formula & symmetry & case & theory & remark & result & experiment \\
\hline
zinc aluminate spinel & Fd-3m, no. 227 & -1.5% isotropic strain within the (001) plane & PET-MAD-S 1.6 (machine-learned potential) & - & mean lattice thermal conductivity at 300 K 28.39 W/(m K); lattice thermal conductivity across the c axis at 300 K 29.21 W/(m K); lattice thermal conductivity along the c axis at 300 K 26.75 W/(m K); mean lattice thermal conductivity at 300 K with a single isotope of each element 29.30 W/(m K) & unstrained ZnAl2O4 (Fd-3m): thermal conductivity = 27.3 W/(m K) (ceramic, 97.0% dense, xenon flash) \\
perovskite KMgF3 & Pm-3m & +1.12% shear strain between [001] and [110] & PET-MAD-S 1.6 (machine-learned potential) & - & mean lattice thermal conductivity at 300 K 7.908 W/(m K); mean lattice thermal conductivity at 300 K with a single isotope of each element 7.983 W/(m K) & unstrained KMgF3 (Pm-3m): thermal conductivity = 10 W/(m K) (295 K) \\
Cd4SO3 & P-43m & - & PET-OMat-S (machine-learned potential) & - & mean lattice thermal conductivity at 300 K 6.659 W/(m K); mean lattice thermal conductivity at 300 K with a single isotope of each element 6.801 W/(m K) & - \\
ordered Mg₀.₂₅Hg₀.₇₅Te & P-43m, no. 215 & - & PET-MAD-S 1.6 (machine-learned potential) & - & mean lattice thermal conductivity at 300 K 0.980 W/(m K); mean lattice thermal conductivity at 300 K with a single isotope of each element 0.982 W/(m K) & - \\
SnPbS4 & P3m1 & 1 + 1 superlattice & PET-OMAD-S+D3(BJ) (machine-learned potential) & - & mean lattice thermal conductivity at 300 K 4.971 W/(m K); lattice thermal conductivity across the c axis at 300 K 6.979 W/(m K); lattice thermal conductivity along the c axis at 300 K 0.955 W/(m K); mean lattice thermal conductivity at 300 K with a single isotope of each element 5.047 W/(m K) & - \\
ordered Si₀.₅Ge₀.₅O₂ & I4₁md, no. 109 & - & PET-OMat-S (machine-learned potential) & - & mean lattice thermal conductivity at 300 K 23.76 W/(m K); lattice thermal conductivity across the c axis at 300 K 20.39 W/(m K); lattice thermal conductivity along the c axis at 300 K 30.49 W/(m K); mean lattice thermal conductivity at 300 K with a single isotope of each element 24.41 W/(m K) & - \\
delafossite copper aluminum oxide & R-3m, no. 166 & - & PET-MAD-S 1.6 (machine-learned potential) & - & mean lattice thermal conductivity at 300 K 61.30 W/(m K); lattice thermal conductivity across the c axis at 300 K 51.17 W/(m K); lattice thermal conductivity along the c axis at 300 K 81.54 W/(m K); mean lattice thermal conductivity at 300 K with a single isotope of each element 62.30 W/(m K) & thermal conductivity = 3.5 W/(m K) (delafossite, 298 K), thermal conductivity = 3.5 W/(m K) (delafossite, 298 K, bulk material) \\
Zn₃S₂Te & I-4m2, no. 119 & - & r2SCAN & - & mean lattice thermal conductivity at 300 K 12.25 W/(m K); lattice thermal conductivity across the c axis at 300 K 13.97 W/(m K); mean lattice thermal conductivity at 300 K with a single isotope of each element 12.92 W/(m K) & - \\
MgZnTe2 & P-4m2 & - & PBEsol & - & mean lattice thermal conductivity at 300 K 10.32 W/(m K); lattice thermal conductivity across the c axis at 300 K 11.09 W/(m K); lattice thermal conductivity along the c axis at 300 K 8.799 W/(m K); mean lattice thermal conductivity at 300 K with a single isotope of each element 10.68 W/(m K) & - \\
CaF2 & Fm-3m & +1.5% uniaxial strain along [110] & PET-OMat-S (machine-learned potential) & - & mean lattice thermal conductivity at 300 K 6.539 W/(m K); mean lattice thermal conductivity at 300 K with a single isotope of each element 6.560 W/(m K) & unstrained CaF2 (Fm-3m): thermal conductivity = 10 W/(m K) (300 K) \\
ZnMg₂O₃ & P3m1, no. 156 & at 6 GPa & r2SCAN & - & mean lattice thermal conductivity at 300 K 33.00 W/(m K); lattice thermal conductivity across the c axis at 300 K 41.01 W/(m K); lattice thermal conductivity along the c axis at 300 K 16.99 W/(m K); mean lattice thermal conductivity at 300 K with a single isotope of each element 35.66 W/(m K) & - \\
cesium sodium indium chloride (Cs₂NaInCl₆) & Fm-3m, no. 225 & - & r2SCAN & - & mean lattice thermal conductivity at 300 K 0.568 W/(m K); mean lattice thermal conductivity at 300 K with a single isotope of each element 0.569 W/(m K) & thermal conductivity = 0.43 W/(m K) (single crystal, 295 K, frequency-domain thermoreflectance) \\
1T-hafnium disulfide & - & - & rVV10 & doubtful: two programs disagree under rVV10 & mean lattice thermal conductivity at 300 K 9.683 W/(m K); lattice thermal conductivity across the c axis at 300 K 13.11 W/(m K); lattice thermal conductivity along the c axis at 300 K 2.840 W/(m K); mean lattice thermal conductivity at 300 K with a single isotope of each element 9.735 W/(m K) & - \\
GaAl2P3 & P3m1 & -2.4% biaxial strain in the (0001) plane & PET-MAD-S 1.6+D3(BJ) (machine-learned potential) & - & mean lattice thermal conductivity at 300 K 57.67 W/(m K); lattice thermal conductivity across the c axis at 300 K 64.84 W/(m K); lattice thermal conductivity along the c axis at 300 K 43.34 W/(m K); mean lattice thermal conductivity at 300 K with a single isotope of each element 59.38 W/(m K) & - \\
ordered Sn₀.₅Si₀.₅O₂ & Cmmm, no. 65 & under uniaxial strain of +2% in the [001] direction & PBEsol & doubtful: two programs disagree under PBEsol & mean lattice thermal conductivity at 300 K 20.75 W/(m K) & - \\
ordered Ga₀.₅Al₀.₅P & C2/m, no. 12 & - & PET-OMat-S+D3(BJ) (machine-learned potential) & - & mean lattice thermal conductivity at 300 K 29.44 W/(m K); mean lattice thermal conductivity at 300 K with a single isotope of each element 30.17 W/(m K) & - \\
ordered In₀.₂₅Al₀.₇₅P & P-4m2, no. 115 & at 2 GPa & PET-OMat-S+D3(BJ) (machine-learned potential) & - & mean lattice thermal conductivity at 300 K 26.20 W/(m K); lattice thermal conductivity across the c axis at 300 K 31.48 W/(m K); lattice thermal conductivity along the c axis at 300 K 15.64 W/(m K); mean lattice thermal conductivity at 300 K with a single isotope of each element 26.25 W/(m K) & - \\
ordered CdSe₀.₅S₀.₅ & P3m1, no. 156 & (3+3) SL & r2SCAN & doubtful: the k-mesh, or the interpolation on it, may be too coarse & mean lattice thermal conductivity at 300 K 6.242 W/(m K); lattice thermal conductivity across the c axis at 300 K 6.805 W/(m K); lattice thermal conductivity along the c axis at 300 K 5.115 W/(m K); mean lattice thermal conductivity at 300 K with a single isotope of each element 6.397 W/(m K) & - \\
2H-zinc sulfide & - & - & PBEsol & - & mean lattice thermal conductivity at 300 K 41.30 W/(m K); lattice thermal conductivity across the c axis at 300 K 40.75 W/(m K); lattice thermal conductivity along the c axis at 300 K 42.41 W/(m K); mean lattice thermal conductivity at 300 K with a single isotope of each element 47.07 W/(m K) & ZnS (cubic, F-43m): thermal conductivity = 27 W/(m K) (single crystal, undoped); ZnS (wurtzite, P63mc): thermal conductivity = 27 W/(m K) (in the basal plane); ZnS (zincblende, F-43m): thermal conductivity = 26.4 W/(m K) (273 K, mineral) \\
Hg5Se2Te3 & I-4m2 & - & PBEsol & doubtful: two programs disagree under PBEsol & mean lattice thermal conductivity at 300 K 0.670 W/(m K); lattice thermal conductivity across the c axis at 300 K 0.714 W/(m K); mean lattice thermal conductivity at 300 K with a single isotope of each element 0.671 W/(m K) & HgTe0.6Se0.4 (alloy, zincblende, F-43m): thermal conductivity = 0.58 W/(m K) (polycrystal, 293 K, lattice part) \\
Cd3Hg2S5 & I-4m2 & - & PET-OMAD-S (machine-learned potential) & - & mean lattice thermal conductivity at 300 K 1.860 W/(m K); lattice thermal conductivity across the c axis at 300 K 2.158 W/(m K); mean lattice thermal conductivity at 300 K with a single isotope of each element 1.881 W/(m K) & - \\
B₂NAs & I-42d, no. 122 & - & PET-MAD-S 1.6 (machine-learned potential) & - & mean lattice thermal conductivity at 300 K 76.67 W/(m K); lattice thermal conductivity across the c axis at 300 K 80.06 W/(m K); lattice thermal conductivity along the c axis at 300 K 69.89 W/(m K); mean lattice thermal conductivity at 300 K with a single isotope of each element 77.76 W/(m K) & - \\
ordered MgS₀.₅Se₀.₅ & P-4m2, no. 115 & +0.5% isotropic strain within the (100) plane & PET-MAD-S 1.6 (machine-learned potential) & - & mean lattice thermal conductivity at 300 K 21.29 W/(m K); lattice thermal conductivity across the c axis at 300 K 22.96 W/(m K); lattice thermal conductivity along the c axis at 300 K 17.94 W/(m K); mean lattice thermal conductivity at 300 K with a single isotope of each element 22.93 W/(m K) & - \\
BaBiSbO6 & P312 & - & PET-OMat-S (machine-learned potential) & - & mean lattice thermal conductivity at 300 K 3.976 W/(m K); lattice thermal conductivity across the c axis at 300 K 4.706 W/(m K); lattice thermal conductivity along the c axis at 300 K 2.515 W/(m K); mean lattice thermal conductivity at 300 K with a single isotope of each element 3.991 W/(m K) & - \\